HfGeO4 [P-421m] was studied in MACE-MPA-0 (machine-learned potential), where its shear modulus (Hill average) equals 99.79 GPa, its Young's modulus (Hill average) equals 254.2 GPa, its elastic constant C11 equals 239.9 GPa, its elastic constant C12 equals 153.2 GPa, its elastic constant C13 equals 129.7 GPa and its elastic constant C33 equals 408.2 GPa. Within GGA-PBEsol, SnHfSr2O6 [P4/mmm] (under 6 GPa) is found to have a shear modulus (Hill average) of 106.7 GPa, a Young's modulus (Hill average) of 270.4 GPa, an elastic constant C11 of 331.9 GPa, an elastic constant C12 of 158.7 GPa and an elastic constant C13 of 94.46 GPa. Within MACE-MPA-0 (machine-learned potential), Zn2SrPAs [P3m1] is found to have a shear modulus (Hill average) of 31.80 GPa, a Young's modulus (Hill average) of 81.57 GPa, an elastic constant C11 of 110.4 GPa, an elastic constant C12 of 34.97 GPa, an elastic constant C13 of 38.82 GPa and an elastic constant C33 of 116.7 GPa. Within GFN1-xTB (tight binding), CdPb5Te6 [C2/m] is found to have a shear modulus (Hill average) of 31.81 GPa and a Young's modulus (Hill average) of 83.38 GPa. ordered Ge1.5Si1.5N4 [R3] was studied in PET-OMat-S (machine-learned potential), where its shear modulus (Hill average) equals 121.8 GPa, its Young's modulus (Hill average) equals 307.7 GPa, its elastic constant C11 equals 405.9 GPa, its elastic constant C12 equals 132.6 GPa, its elastic constant C13 equals 108.9 GPa and its elastic constant C33 equals 438.8 GPa. Within PET-OMat-S (machine-learned potential), Pt4Bi7Sb [R3] is found to have a shear modulus (Hill average) of 22.68 GPa, a Young's modulus (Hill average) of 61.68 GPa, an elastic constant C11 of 102.3 GPa, an elastic constant C12 of 57.26 GPa, an elastic constant C13 of 60.49 GPa and an elastic constant C33 of 99.61 GPa. Within r²SCAN, Al4PAs2Sb [P3m1] is found to have a shear modulus (Hill average) of 41.24 GPa, a Young's modulus (Hill average) of 103.9 GPa, an elastic constant C11 of 131.9 GPa, an elastic constant C12 of 46.88 GPa and an elastic constant C13 of 33.56 GPa. Within PET-OMat-S (machine-learned potential), Mg3NCl3 [Pm-3m] is found to have a shear modulus (Hill average) of 50.67 GPa, a Young's modulus (Hill average) of 122.2 GPa, an elastic constant C11 of 136.5 GPa, an elastic constant C12 of 35.63 GPa and an elastic constant C44 of 50.84 GPa. hexagonal CdTe (initial structure: wurtzite) was studied in Stillinger-Weber (force field), where its shear modulus (Hill average) equals 15.35 GPa, its Young's modulus (Hill average) equals 38.93 GPa, its elastic constant C11 equals 49.44 GPa, its elastic constant C12 equals 18.43 GPa, its elastic constant C13 equals 16.21 GPa and its elastic constant C33 equals 51.68 GPa. Experimentally, CdTe (F-43m) has a shear modulus of 14.2 GPa. Experimentally, CdTe (zincblende, F-43m) has a Young's modulus of 37 GPa. hcp Sn [P63/mmc] was studied in GFN1-xTB (tight binding), where its shear modulus (Hill average) equals 57.04 GPa, its Young's modulus (Hill average) equals 155.3 GPa, its energy relative to the I4/mmm structure equals -61.85 meV/atom, its Poisson's ratio (Hill average) equals 0.361, its longitudinal speed of sound in a polycrystal equals 5.161 km/s and its transverse speed of sound in a polycrystal equals 2.408 km/s. In the lab, Sn (I41/amd) shows a Poisson's ratio of 0.36, a longitudinal speed of sound of 3.3 km/s (isotropic) and a transverse speed of sound of 1.67 km/s (293 K, isotropic solid). In the lab, Sn (β (tetragonal), I41/amd) shows a shear modulus of 20.6 GPa. In the lab, Sn (β, I41/amd) shows a Young's modulus of 49.9 GPa (293 K). Within PET-MAD-S 1.6 (machine-learned potential), PbCdCs2H6 [Fm-3m] is found to have a shear modulus (Hill average) of 19.27 GPa, a Young's modulus (Hill average) of 47.61 GPa, an elastic constant C11 of 45.82 GPa, an elastic constant C12 of 22.09 GPa, an elastic constant C44 of 26.67 GPa and a Poisson's ratio (Hill average) of 0.235. Within r²SCAN, 2H-InCuO2 is found to have a shear modulus (Hill average) of 39.62 GPa, a Young's modulus (Hill average) of 108.7 GPa, an elastic constant C11 of 190.3 GPa, an elastic constant C12 of 81.11 GPa and an elastic constant C13 of 109.8 GPa. Within MACE-MPA-0 (machine-learned potential), ordered RbBr0.75Cl0.25 [Im-3m] is found to have a shear modulus (Hill average) of 9.55 GPa, a Young's modulus (Hill average) of 24.02 GPa, an elastic constant C11 of 38.91 GPa, an elastic constant C12 of 5.31 GPa, an elastic constant C44 of 6.42 GPa and a Poisson's ratio (Hill average) of 0.258. half-Heusler NiHfSi was studied in PET-OMat-S+D3(BJ) (machine-learned potential), where its shear modulus (Hill average) equals 97.57 GPa, its Young's modulus (Hill average) equals 244.6 GPa, its elastic constant C11 equals 306.9 GPa, its elastic constant C12 equals 94.85 GPa, its elastic constant C44 equals 92.29 GPa and its Poisson's ratio (Hill average) equals 0.254. Zn4SnSiO8 [F-43m] was studied in SevenNet-0+D3(BJ) (machine-learned potential), where its shear modulus (Hill average) equals 42.81 GPa, its Young's modulus (Hill average) equals 118.3 GPa, its elastic constant C11 equals 202.9 GPa, its elastic constant C12 equals 149.4 GPa, its elastic constant C44 equals 58.69 GPa and its Poisson's ratio (Hill average) equals 0.382. TaSi2CGe2 [P3m1] was studied in PET-OMat-S (machine-learned potential), where its shear modulus (Hill average) equals 23.82 GPa, its Young's modulus (Hill average) equals 66.30 GPa, its elastic constant C11 equals 116.1 GPa, its elastic constant C12 equals 98.14 GPa, its elastic constant C13 equals 70.33 GPa and its elastic constant C33 equals 227.8 GPa. Fe6GeAs [R-3m] was studied in PET-OMat-S (machine-learned potential), where its shear modulus (Hill average) equals 67.10 GPa, its Young's modulus (Hill average) equals 176.6 GPa, its elastic constant C11 equals 266.9 GPa, its elastic constant C12 equals 117.1 GPa, its elastic constant C13 equals 95.24 GPa and its elastic constant C33 equals 292.2 GPa. Th2Al [I4/mcm] was studied in SevenNet-l3i5 (machine-learned potential), where its shear modulus (Hill average) equals 21.87 GPa, its Young's modulus (Hill average) equals 59.56 GPa, its elastic constant C11 equals 103.7 GPa, its elastic constant C12 equals 74.40 GPa, its elastic constant C13 equals 55.77 GPa and its elastic constant C33 equals 81.70 GPa. Within MACE-MPA-0 (machine-learned potential), TlAgTe [Pnma] is found to have a shear modulus (Hill average) of 8.35 GPa, a Young's modulus (Hill average) of 22.98 GPa, a Poisson's ratio (Hill average) of 0.376, a longitudinal speed of sound in a polycrystal of 2.256 km/s, a transverse speed of sound in a polycrystal of 1.004 km/s and an elastic Debye temperature of 109.3 K. DyTlSeTe [R3m] was studied in MACE-MPA-0 (machine-learned potential), where its shear modulus (Hill average) equals 19.69 GPa, its Young's modulus (Hill average) equals 49.14 GPa, its elastic constant C11 equals 60.75 GPa, its elastic constant C12 equals 14.82 GPa, its elastic constant C13 equals 21.25 GPa and its elastic constant C33 equals 56.16 GPa. Within PET-OMAD-S (machine-learned potential), GeTiCSn [P3m1] is found to have a shear modulus (Hill average) of 28.50 GPa, a Young's modulus (Hill average) of 77.31 GPa, an elastic constant C11 of 111.8 GPa, an elastic constant C12 of 63.11 GPa, an elastic constant C13 of 73.40 GPa and an elastic constant C33 of 198.8 GPa. In2GaSb2P [Cm] was studied in GGA-PBE (remark: doubtful), where its shear modulus (Hill average) equals 25.54 GPa, its Young's modulus (Hill average) equals 64.58 GPa, its Poisson's ratio (Hill average) equals 0.264, its Vickers hardness (empirical estimate) equals 3.856 GPa, its longitudinal speed of sound in a polycrystal equals 3.924 km/s and its transverse speed of sound in a polycrystal equals 2.221 km/s. Hf3S4Se2 [P-3m1] was studied in PBE+D3(BJ), where its shear modulus (Hill average) equals 27.64 GPa, its Young's modulus (Hill average) equals 66.76 GPa, its elastic constant C11 equals 132.7 GPa, its elastic constant C12 equals 23.34 GPa, its elastic constant C13 equals 8.78 GPa and its elastic constant C33 equals 45.08 GPa. Be [P63/mmc] was studied in GGA-PBEsol, where its shear modulus (Hill average) equals 158.4 GPa, its Young's modulus (Hill average) equals 333.6 GPa, its elastic constant C11 equals 317.8 GPa, its elastic constant C12 equals 31.41 GPa, its elastic constant C13 equals 10.43 GPa and its elastic constant C33 equals 380.2 GPa. When it is measured, the shear modulus is 143 GPa (hcp), the Young's modulus is 293 GPa (polycrystal, commercial sheet), the C11 is 293.6 GPa (single crystal, 300 K), the C12 is 26.7 GPa (hcp, single crystal), the C13 is 14 GPa (hcp, single crystal) and the C33 is 336.4 GPa (single crystal, 298 K, adiabatic). Within rigid-ion Morse (force field), SnGe2SiO8 [C2/m] is found to have a shear modulus (Hill average) of 143.3 GPa, a Young's modulus (Hill average) of 364.7 GPa, a Poisson's ratio (Hill average) of 0.272, a longitudinal speed of sound in a polycrystal of 8.754 km/s, a transverse speed of sound in a polycrystal of 4.898 km/s and an elastic Debye temperature of 760.4 K. W2CdBaO8 [I-4] was studied in PET-MAD-S 1.6 (machine-learned potential), where its shear modulus (Hill average) equals 8.64 GPa, its Young's modulus (Hill average) equals 25.03 GPa, its elastic constant C11 equals 126.7 GPa, its elastic constant C12 equals 67.79 GPa, its elastic constant C13 equals 62.89 GPa and its elastic constant C33 equals 102.6 GPa. InBiS3 [R3c] was studied in PET-OMAD-S (machine-learned potential), where its shear modulus (Hill average) equals 16.88 GPa, its Young's modulus (Hill average) equals 46.27 GPa, its elastic constant C11 equals 88.99 GPa, its elastic constant C12 equals 59.90 GPa, its elastic constant C13 equals 43.37 GPa and its elastic constant C33 equals 74.32 GPa. Ni3PtTi4Si4 [Pm] was studied in MACE-MPA-0 (machine-learned potential), where its shear modulus (Hill average) equals 88.93 GPa, its Young's modulus (Hill average) equals 226.7 GPa, its Poisson's ratio (Hill average) equals 0.275, its longitudinal speed of sound in a polycrystal equals 6.485 km/s, its transverse speed of sound in a polycrystal equals 3.615 km/s and its elastic Debye temperature equals 500.5 K. Within SevenNet-l3i5 (machine-learned potential), TaRuO4 [Cmmm] is found to have a shear modulus (Hill average) of 75.63 GPa and a Young's modulus (Hill average) of 206.2 GPa. Na3AsSe3 [R3c] was studied in SevenNet-l3i5+D3(BJ) (machine-learned potential), where its shear modulus (Hill average) equals 10.16 GPa, its Young's modulus (Hill average) equals 26.85 GPa, its elastic constant C11 equals 46.62 GPa, its elastic constant C12 equals 22.91 GPa, its elastic constant C13 equals 18.95 GPa and its elastic constant C33 equals 25.05 GPa. Co3Nb3Ge2Si [P-62m] was studied in PET-OMat-S (machine-learned potential), where its shear modulus (Hill average) equals 86.24 GPa, its Young's modulus (Hill average) equals 224.4 GPa, its elastic constant C11 equals 283.5 GPa, its elastic constant C12 equals 121.4 GPa, its elastic constant C13 equals 155.7 GPa and its elastic constant C33 equals 261.4 GPa. PtHg3Se3Te [P4/mmm] was studied in PET-MAD-S 1.6 (machine-learned potential), where its shear modulus (Hill average) equals 20.53 GPa, its Young's modulus (Hill average) equals 55.77 GPa, its elastic constant C11 equals 106.0 GPa, its elastic constant C12 equals 39.53 GPa, its elastic constant C13 equals 44.84 GPa and its elastic constant C33 equals 120.5 GPa.